Simulation summary

crystal; space group; system; theory; result; experiment
La2Ni3ZnSb4; P-4m2; -; PBEsol+DMFT; "maximum dynamically screened moment of a d shell in the paramagnetic state 0.046 μB; maximum equal-time d-shell moment 0.934 μB; mass enhancement m*/m 1.131"; -
L12 SnPd3; No. 221; +1.5% biaxial strain in the (111) plane; DFT (r2SCAN); "lattice parameter along the a axis 4.031 Å; volumetric mass density 11.11 g/cm3; mean distance to the closest neighbouring atom 2.824 Å; shortest Sn nearest-neighbour distance 2.824 Å; distance from Sn to its farthest first-shell neighbor 2.876 Å; out-of-plane strain normal to (111) -1.281 %"; unstrained SnPd3 (Pm-3m): a = 3.978 Å (296 K, powder XRD)
C3H5AuClN; P21/m; at 1 GPa; r2SCAN+D3(BJ); "distance from H to its farthest first-shell neighbor 1.093 Å; relative volume variation -6.684 %"; -
HgCa3O; No. 221; -; r2SCAN-L; near-Fermi-level density of states (DOS, window half-width ≈ 0.2 eV) 0.572 states/eV per atom; -